First-principles data

At the DFT-r2SCAN level, a neutral Sr self-interstitial (Sr_i) in ordered Sr0.5Ca0.5MoO4 (I-4m2, tetragonal) (supercell size: 36 atoms) shows a maximum host-atom displacement of 2.787 Å.

At the DFT-r2SCAN level, a (311)-oriented surface of alpha′-Ag3In (6.2 Å thick layer) shows an electron work function of 4.14 eV.

At the DFT-HSE06 level, Te substituting for P (site 2 of 2) in Mg2Si2P3As (C2) (1 in 12) (remark: doubtful: it includes the strain energy of another functional's geometry) shows a substitution energy of 1.57 eV.

According to AM05, cubic magnesium dioxide has a calculated maximum bandgap in the neighbourhood of the Fermi energy of 3.925 eV and a calculated electronic gap between occupied and empty levels of 3.925 eV. As measured, MgO2 (Pa-3) has an optical gap of 4.41 eV (nanostructure, UV-Vis absorption).

According to DFT-r2SCAN, a neutral vacancy on the Au sublattice (V_Au) (10-fold site) in Au7GaSn2Sb2 (I4/mmm, tetragonal) (24-atom host supercell, chemical potentials taken from the elemental phases) has a formation energy of -0.03 eV.

According to DFT-r2SCAN, Ti8Ni2CuAg (I4/mmm, tetragonal) has a shear sound speed (polycrystalline) of 3.035 km s⁻¹ and a Debye temperature Θ_D from the average sound velocity of 407.5 K.

At the DFT-PBEsol level, a (100)-oriented film of IrPTe (approximately 10 Å thick, indexed in the unit cell of the ordered structure) shows a unit-cell edge length a of 4.904 Å, a b-axis length of 6.038 Å, a mean NN distance of 2.365 Å and a distance between the outermost atomic planes of 8.171 Å.

According to DFT-PBEsol, a (11-20)-oriented film of SrRh2Zn (thickness ≈ 11 Å, indices referred to the ordered cell, Co substituted for the outermost Rh) has a net magnetization of 0.35 μ_B/atom.